At the HSE06 hybrid DFT level, cubic perovskite VSrO$_3$ (spins alternating (111) planes) shows a calculated band gap E$_g$ of 0.00 eV. According to HSE06@PBE, α-cristobalite SiO$_2$ (at 4 GPa) has a calculated E$_g$^dir of 7.753 eV. In experiments on SiO2 (P42/mnm) at ambient pressure, the optical gap is 8.75 eV (single crystal, 290 K, optical absorption threshold). According to GGA-PBEsol, ordered Cd$_{0.5}$Zn$_{0.5}$S in R3m, no. 160 (remark: without LO-TO splitting) has an ω$_{max}$(Γ) of 324 cm-1. At the BLYP level, ordered Na$_{0.5}$Li$_{0.5}$BaAs in P$\bar{6}$2m, no. 189 (+3% biaxial strain in the (10-10) plane) shows an electron effective mass m* of 0.19 m_0.